We ran WC on BiSc2InN4 (bismuth scandium indium nitride) (P4/mmm) and found that its density of states within about 0.2 eV of the Fermi level is 0.129 states/eV per atom.
When hcp Fe (P63/mmc) (+3% uniaxial strain along [11-20]) is calculated with PW91 (remark: doubtful), the density of states within about 0.2 eV of the Fermi level is 1.309 states/eV per atom, the mean Fermi velocity is 3.462 10⁵ m/s, the energy relative to the unstrained cell is 12.24 meV/atom and the uniaxial stress, positive in tension is 11.87 GPa.
We ran LDA (VWN) on diamond-cubic germanium (remark: doubtful) and found that its density of states within about 0.2 eV of the Fermi level is 0.025 states/eV per atom.
When Cr2NBr (P3m1) is calculated with PBE (remark: doubtful), the density of states within about 0.2 eV of the Fermi level is 0.991 states/eV per atom, the mean Fermi velocity is 1.484 10⁵ m/s, the spin polarisation near the Fermi level is 60.28 % and the largest spin moment on one atom is 2.034 μB.
When CsCl-type DyZn is calculated with WC, the density of states within about 0.2 eV of the Fermi level is 8.077 states/eV per atom, the mean Fermi velocity is 0.465 10⁵ m/s, the spin polarisation near the Fermi level is -87.92 % and the largest spin moment on one atom is 4.659 μB.
When the La-Ru-Pb compound LaRu3Pb2 (P6/mmm) (at a pressure of 3 GPa) is calculated with PBEsol, the density of states within about 0.2 eV of the Fermi level is 1.127 states/eV per atom, the spin polarisation near the Fermi level is -11.73 % and the largest spin moment on one atom is 0.188 μB.
When Ta3Ga (Cmmm) (on the lattice of V3Ga) is calculated with r2SCAN, the density of states within about 0.2 eV of the Fermi level is 0.636 states/eV per atom and the mean Fermi velocity is 5.978 10⁵ m/s.
We ran r2SCAN on L12 PtNi3 (Pm-3m) and found that its density of states within about 0.2 eV of the Fermi level is 1.265 states/eV per atom, its mean Fermi velocity is 2.882 10⁵ m/s, its spin polarisation near the Fermi level is -75.21 % and its largest spin moment on one atom is 0.872 μB.
We ran PBE on the Ru-Co compound Ru4Co3 (R3) (at a pressure of 10 GPa) (remark: doubtful) and found that its density of states within about 0.2 eV of the Fermi level is 1.342 states/eV per atom.
When AlB2-type vanadium diboride (-3% isotropic strain within the (0001) plane) is calculated with LDA, the density of states within about 0.2 eV of the Fermi level is 0.444 states/eV per atom and the mean Fermi velocity is 4.740 10⁵ m/s.
When Bi3As5 (bismuth arsenide) (R3m) (at a pressure of 2 GPa) is calculated with PBE+D3 (remark: doubtful), the density of states within about 0.2 eV of the Fermi level is 0.075 states/eV per atom.
We ran revPBE on Cu2OSe (R-3m) and found that its density of states within about 0.2 eV of the Fermi level is 0.504 states/eV per atom and its mean Fermi velocity is 4.714 10⁵ m/s.
When Hf4C3N (Cmmm) (uniaxial strain ε = +1.5% along [100]) is calculated with PBE, the density of states within about 0.2 eV of the Fermi level is 0.164 states/eV per atom.
When Si4C3Ge (Amm2) is calculated with AM05, the density of states within about 0.2 eV of the Fermi level is 0.100 states/eV per atom.
We ran PBEsol on ScTe (P63/mmc) (+2% uniaxial strain along [0001]) (remark: doubtful: the average over energy may be far from the value at the Fermi level itself, and can even change the other way) and found that its density of states within about 0.2 eV of the Fermi level is 0.582 states/eV per atom.
We ran PBE on Al4PBi2Sb (P3m1) and found that its density of states within about 0.2 eV of the Fermi level is 0.052 states/eV per atom, its shear modulus (Hill average) is 25.22 GPa, its Young's modulus (Hill average) is 64.36 GPa, its elastic constant C11 is 82.65 GPa, its elastic constant C12 is 34.53 GPa and its elastic constant C13 is 23.55 GPa.
When Nb2CuAl (Pmmm) (+1% biaxial strain in the (001) plane) is calculated with LDA, the density of states within about 0.2 eV of the Fermi level is 0.696 states/eV per atom.
We ran vdW-DF-cx on the Ta-Au compound Ta3Au (Pm-3n) (constrained to the V3Au lattice) and found that its density of states within about 0.2 eV of the Fermi level is 0.943 states/eV per atom.
When the Na-Ga compound NaGa4 (I4/mmm) is calculated with r2SCAN, the density of states within about 0.2 eV of the Fermi level is 0.188 states/eV per atom.
When TaTe2 (tantalum ditelluride) (R-3m) (+3% strain along the [11-20] axis, no transverse cell relaxation) is calculated with PBE+D3(BJ), the density of states within about 0.2 eV of the Fermi level is 0.641 states/eV per atom, the mean Fermi velocity is 4.848 10⁵ m/s, the energy relative to the unstrained cell is 6.862 meV/atom and the uniaxial stress, positive in tension is 2.866 GPa.
When NbMnN (I-4m2) is calculated with PBE, the density of states within about 0.2 eV of the Fermi level is 0.754 states/eV per atom, the spin polarisation near the Fermi level is -29.21 % and the largest spin moment on one atom is 2.861 μB.
When TiAs (titanium arsenide) (Fm-3m) is calculated with PBEsol, the density of states within about 0.2 eV of the Fermi level is 0.744 states/eV per atom, the mean Fermi velocity is 4.514 10⁵ m/s, the shear modulus (Hill average) is 67.90 GPa, the Young's modulus (Hill average) is 173.2 GPa, the elastic constant C11 is 308.2 GPa and the elastic constant C12 is 38.68 GPa.
We ran PBE on CsCl-type iron monoaluminide (+1.2% isotropic strain within the (001) plane) and found that its density of states within about 0.2 eV of the Fermi level is 1.134 states/eV per atom, its mean Fermi velocity is 2.992 10⁵ m/s, its spin polarisation near the Fermi level is -75.87 %, its largest spin moment on one atom is 0.755 μB, its energy relative to the unstrained cell is 2.682 meV/atom and its mean in-plane stress, positive in tension is 2.866 GPa. Experiment gives unstrained FeAl (Pm-3m) an ordered moment of 0 μB (for Fe).
When the Sc-In compound Sc2In (P6_3/mmc) is calculated with SCAN, the density of states within about 0.2 eV of the Fermi level is 1.375 states/eV per atom.